DFT results

orthorhombic PbZn$_3$SeTe$_3$ (Amm2) by DFT-r2SCAN → average electron effective mass 0.23 m0
trigonal GeF$_2$O$_3$S$_2$ (P3$_1$21) by rev-vdW-DF2 → average electron effective mass 0.99 m0
tetragonal Co$_4$Al$_3$Ge (cobalt aluminum germanide) (P4/mmm), at p = 10 GPa by AM05 → net magnetization 0.12 μ_B/atom
MnFeSi2 (P4/mmm) by WC → DOS within ~0.2 eV of E$_F$ 0.764 states/eV per atom, mean Fermi velocity ⟨v$_F$⟩ 3.303 10⁵ m/s
Y2Cu3Al (R-3m) by PET-OMat-S (machine-learned potential) → C$_{44}$ 26.10 GPa, largest normal-mode wavenumber at the simulation cell's Brillouin-zone center 257.9 1/cm, Voigt-Reuss-Hill Poisson ratio ν$_{VRH}$ 0.305, polycrystalline longitudinal sound velocity 4.438 km s⁻¹, shear sound speed (polycrystalline) 2.351 km s⁻¹, θ$_D$ from the mean sound velocity 299.8 K
orthorhombic SnBrI (Pnma) by DFT (LDA) → atomic volume 31.5 Å^3/atom
monoclinic molybdic oxide (Cc) by WC → atomic volume 13.9 Å^3/atom [measured: MoO3 (Pnma): volume 12.69 Å³/atom (diffraction)]
tetragonal Al$_4$AsSb$_3$ (I$\bar{4}$2m) by CAM-B3LYP → theoretical band gap 4.18 eV
rhombohedral Y$_2$ScAlO$_6$ (yttrium scandium aluminum oxide) (R$\bar{3}$) by DFT (LDA) → directionally averaged hole effective mass (harmonic mean) 0.957 m0
Al7NP6 (R3m) by MACE-MPA-0 (machine-learned potential) → formation energy per atom -0.62 eV per atom
monoclinic K$_3$Ag$_2$AuAs$_2$ (potassium silver gold arsenide) (C2/m) by DFT-r2SCAN → a-axis length 10.55 Å, b lattice parameter 5.935 Å, c lattice constant 7.978 Å, mass density 5.121 g/cm^3, mean NN distance 2.884 Å, lattice angle β of the conventional cell 118.0 °
orthorhombic AlGa$_2$N$_3$ (aluminum gallium nitride) (Cmc2$_1$) by DFT-PBEsol → mass density 5.217 g/cm^3, mean NN distance 1.908 Å, a-axis length 9.471 Å, b lattice parameter 5.465 Å, c lattice constant 5.127 Å, average distance from the Ga site to its 4 nearest neighbors 1.949 Å